When BaO₃Zr (I4/mcm) is calculated with DFT-PBEsol, the volume is 14.6 Å3/atom. Measurements on BaO3Zr (Pm-3m) find a volume of 14.73 Å³/atom (diffraction). When Br₆Cs₂GaNa (Fm3̄m) is calculated with DFT-HSE06, the volume is 33.5 Å3/atom. When HfPd8 (I4/mmm) is calculated with mBEEF, the volume is 15.1 Å3/atom. When CaRhO6Br (P312) is calculated with DFT-r2SCAN, the volume is 12.4 Å3/atom.